r²SCAN+U gives MnCr2O6 (P-1) a largest atomic moment of 2.69 μB, a magnetisation of 0.91 T, a size of the spin polarisation at Fermi level of 100 % and a lead of parallel spins over the best other order of 21.1 meV per magnetic atom. PBE+U gives Mg5Mn2O8 (#71) a largest atomic moment of 4.21 μB, a magnetisation of 0.00 T and a lead of parallel spins over the best other order of -4 meV per magnetic atom. r²SCAN+U predicts that RbCoF4 (#123) has a largest atomic moment of 3.09 μB, a magnetisation of 0.00 T and a lead of parallel spins over the best other order of -139.2 meV per magnetic atom. r²SCAN+rVV10 gives Cs2EuCdSb2 (Pmc21) (remark: the magnetic order is undecided) a largest atomic moment of 6.91 μB, a magnetisation of 0.38 T, a size of the spin polarisation at Fermi level of 83 % and a lead of parallel spins over the best other order of 0.0 meV per magnetic atom. r²SCAN+U+rVV10 gives MnSnI4 (#12) a largest atomic moment of 4.64 μB, a magnetisation of 0.00 T and a lead of parallel spins over the best other order of -1 meV per magnetic atom. DFT-r2SCAN gives CsMnCrSe2 (#119) a largest atomic moment of 4.03 μB, a magnetisation of 0.00 T and a lead of parallel spins over the best other order of -542 meV per magnetic atom. r²SCAN+rVV10 gives Ti2O2N (P-3m1) (remark: the magnetic order is undecided) a largest atomic moment of 0.18 μB, a magnetisation of 0.13 T, a size of the spin polarisation at Fermi level of 10 % and a lead of parallel spins over the best other order of -0.3 meV per magnetic atom. r²SCAN+rVV10 predicts that LiMnGeF7 (#5) has a largest atomic moment of 4.21 μB, a magnetisation of 0.00 T and a lead of parallel spins over the best other order of -1 meV per magnetic atom. r²SCAN+rVV10 predicts that KNi2BiTe (#107) (remark: the magnetic order is undecided) has a largest atomic moment of 0.50 μB, a magnetisation of 0.11 T, a size of the spin polarisation at Fermi level of 3 % and a lead of parallel spins over the best other order of 3 meV per magnetic atom. DFT-r2SCAN gives Mn2Co5P (#123) a largest atomic moment of 3.33 μB, a magnetisation of 1.95 T, a size of the spin polarisation at Fermi level of 10 % and a lead of parallel spins over the best other order of 141 meV per magnetic atom. r²SCAN+U gives rutile MnF2 (#136) a largest atomic moment of 4.26 μB, a magnetisation of 0.00 T and a lead of parallel spins over the best other order of -18 meV per magnetic atom. Measurements on it find an ordered moment of 5.12 μB (for Mn, neutron powder diffraction). r²SCAN+U predicts that Fe3O5 (#2) has a largest atomic moment of 3.96 μB, a magnetisation of 0.14 T, a size of the spin polarisation at Fermi level of 22 % and a lead of parallel spins over the best other order of -156.6 meV per magnetic atom. DFT-r2SCAN predicts that CaFe2S4 (Cccm) has a largest atomic moment of 3.32 μB, a magnetisation of 0.00 T and a lead of parallel spins over the best other order of -517 meV per magnetic atom. DFT-r2SCAN gives VPS3 (#12) a largest atomic moment of 2.25 μB, a magnetisation of 0.00 T and a lead of parallel spins over the best other order of -264 meV per magnetic atom. r²SCAN+U predicts that K2Ni2TeO6 (#63) has a largest atomic moment of 1.70 μB, a magnetisation of 0.00 T and a lead of parallel spins over the best other order of -4 meV per magnetic atom. r²SCAN+U predicts that NiPdF4 (#65) has a largest atomic moment of 1.72 μB, a magnetisation of 0.00 T and a lead of parallel spins over the best other order of -52 meV per magnetic atom. r²SCAN+U predicts that NaPdCrF6 (P42nm) has a largest atomic moment of 2.39 μB, a magnetisation of 0.10 T and a lead of parallel spins over the best other order of -13 meV per magnetic atom. DFT-r2SCAN gives HgPd2F6 (#31) a largest atomic moment of 1.31 μB, a magnetisation of 0.00 T and a lead of parallel spins over the best other order of -164 meV per magnetic atom. DFT-HSE06 gives high-temperature tetragonal La2CuO4 a largest atomic moment of 0.68 μB, a magnetisation of 0.00 T and a lead of parallel spins over the best other order of -180 meV per magnetic atom. Experimentally, La2CuO4 (Cmce) has an ordered moment of 0.5 μB (for Cu, approximate). DFT-PBE predicts that MnSc2O4 (#227) has a largest atomic moment of 3.97 μB, a magnetisation of 0.00 T and a lead of parallel spins over the best other order of -14 meV per magnetic atom. r²SCAN+U predicts that Li3Co2Fe2O8 (#12) has a largest atomic moment of 3.99 μB and a magnetisation of 0.62 T. r²SCAN+U+rVV10 gives Mn2O3 (#43) a largest atomic moment of 3.36 μB, a magnetisation of 1.87 T and a lead of parallel spins over the best other order of 11 meV per magnetic atom. Experimentally, Mn2O3 (Pbca) has an ordered moment of 3.3 μB (for Mn, 2 K, neutron powder diffraction). DFT-r2SCAN gives EuCuAs (#194) a largest atomic moment of 6.82 μB, a magnetisation of 1.29 T, a size of the spin polarisation at Fermi level of 97 % and a lead of parallel spins over the best other order of 15 meV per magnetic atom. In experiments on it, the ordered moment is 6.95 μB (for Eu, at 1.5 K, by neutron diffraction, on a powder) and the saturation moment per atom is 2.347 μB (hexagonal BeZrSi-type, single crystal, in a saturating field, 2 K, magnetometry). DFT-PBE gives FeTaO4 (#109) a largest atomic moment of 3.62 μB, a magnetisation of 0.00 T and a lead of parallel spins over the best other order of -223 meV per magnetic atom. As measured, FeTaO4 (P42/mnm) has an ordered moment of 2.96 μB (for Fe, 77 K).